Simulation summary

Q: What does LAK give for LaRh2InSn [I4mm] (remark: doubtful: it includes the strain energy of another functional's geometry)?
A: The formation energy is -0.6 eV/atom.

Task: estimate the PBE result for Fe2CuNi5 [Pmmm].
Answer: average volume per atom 11 Å³/atom

Q: What does PBE give for RuCoNiSi6 [Imm2]?
A: The formation energy is -0.4 eV/atom.

Task: estimate the PBEsol result for HfZr2WF12 [R-3m].
Answer: formation energy -2.9 eV/atom

Task: estimate the PBEsol result for Zr4AlN3 [P63/mmc] (P = 2.5 GPa).
Answer: cell length a 3.204 Å, lattice parameter c 24.76 Å, crystal density 6.547 g cm⁻³, mean nearest-neighbor separation 2.337 Å, shortest center-to-vertex distance in the Zr coordination polyhedron 2.239 Å and longest Zr–X distance (X = first-shell neighbor) 2.290 Å

Q: What does PBE give for PtNiSi2 [P21] (ε_biax = +1% in the (001) plane)?
A: The average volume per atom is 14 Å³/atom.

Q: What does PBEsol give for SrTiO3 [Imma]?
A: The average volume per atom is 12 Å³/atom.
Experiment gives SrTiO3 (Pm-3m) a volume of 11.85 Å³/atom (diffraction).

Task: estimate the PBEsol result for Zr2Si [I4/mcm] (+4.5% biaxial strain in (001), no Poisson relaxation).
Answer: mean nearest-neighbor separation 2.809 Å, shortest center-to-vertex distance in the Zr coordination polyhedron 2.898 Å and longest Zr–X distance (X = first-shell neighbor) 3.651 Å

Task: estimate the PBEsol result for Zr2Ta3N5 [R-3m] (P = 20 GPa).
Answer: average volume per atom 10 Å³/atom

Task: estimate the PBE+U result for GdOsB2 [Pnma].
Answer: magnetic moment per atom 1.8 μB per atom

Task: estimate the PBE result for ScNbO4 [Cmmm].
Answer: effective mass of electrons 0.87 m_e

Task: estimate the PBEsol result for TaNbO5 [Pmn21].
Answer: effective mass of electrons 0.51 m_e

Q: What does RPBE give for Sc2NiFeO6 [R3]?
A: The calculated bandgap is 0.0 eV.

Task: estimate the PBE+U result for Ca2IrMnO6 [P21/c].
Answer: cell length a 5.453 Å, unit cell dimension b 5.689 Å, lattice parameter c 9.338 Å and β (conventional cell) 125.2 deg

Task: estimate the PBE result for As3SbSeTe5 [Cm].
Answer: effective mass of electrons 0.11 m_e

Task: estimate the PBEsol result for YPt2Si2 [P4/nmm] (remark: doubtful: it includes the strain energy of another functional's geometry).
Answer: formation energy -1.1 eV/atom

Q: What does revPBE give for YLaAl2O6 [P-3m1]?
A: The calculated minimum direct band gap is 3.752 eV.

Q: What does PBEsol give for ordered CdSe0.5Te0.5 [P3m1]?
A: The formation energy is -0.4 eV/atom.

Task: estimate the PET-OMat-S+D3(BJ) (machine-learned potential) result for LaBiFe2O6 [R3] (ε_biax = -3% in the (11-20) plane).
Answer: strain energy 16.85 meV atom⁻¹ and average in-plane stress (tensile positive) -7.517 GPa

Task: estimate the SevenNet-0 (machine-learned potential) result for PtPd3CuAl3 [P4mm] (ε_biax = -2.4% in the (100) plane).
Answer: strain energy 2.811 meV atom⁻¹ and average in-plane stress (tensile positive) -1.409 GPa

Task: estimate the r²SCAN result for ordered PbZr0.5Hf0.5O3 [Pmm2].
Answer: calculated minimum direct band gap 2.965 eV

Q: What does GLLB-SC give for 4H-SiC (P = 10 GPa)?
A: The calculated minimum direct band gap is 4.752 eV.
In experiments on SiC (3C, F-43m) at ambient pressure, the smallest direct gap is 6.0 eV (298 K).

Task: estimate the PBE result for ordered In0.5Ga0.5P0.5Sb0.5 [Pmm2] (ε_biax = -1.2% in the (100) plane).
Answer: longest Sb–X distance (X = first-shell neighbor) 2.789 Å and strain component in the direction normal to (100) 0.758 %

Q: What does PBEsol give for ordered Mg0.5Zn0.5Se [P3m1]?
A: The calculated minimum direct band gap is 1.837 eV.

Q: What does LDA give for MgZn5O6 [P31m] (ε_biax = +2% in the (10-10) plane)?
A: The average volume per atom is 12 Å³/atom.

Q: What does RPBE give for LuGaAlN3 [Imm2]?
A: The calculated minimum direct band gap is 1.282 eV.

Q: What does PBEsol give for In2Ga2Se3Te [Fmm2] (+3.6% shear strain between [010] and [001])?
A: The mean nearest-neighbor separation is 2.641 Å, the shortest center-to-vertex distance in the Te coordination polyhedron is 2.638 Å and the longest Te–X distance (X = first-shell neighbor) is 2.638 Å.

Q: What does PBEsol give for Li5AsCl2 [R-3m] (at 6 GPa)?
A: The average volume per atom is 15 Å³/atom.

Task: estimate the PBEsol result for O1-LiTiS2.
Answer: average volume per atom 15 Å³/atom
Experiment gives LiTiS2 (P-3m1) a volume of 16.03 Å³/atom (diffraction).

Task: estimate the PBE result for VNbO4 [Cmmm].
Answer: electronic density of states near the Fermi level (within about 0.2 eV) 0.557 states/eV per atom, spin polarization around the Fermi energy 84.53 % and largest local magnetic moment (spin contribution) 1.596 Bohr magnetons

Q: What does PBEsol give for Cs2NaI3 [P-3m1]?
A: The effective mass of electrons is 0.32 m_e.

Q: What does AM05 give for TiTaMo4 [Amm2] (+1.6% strain applied along the [001] axis)?
A: The calculated bandgap is 0.0 eV.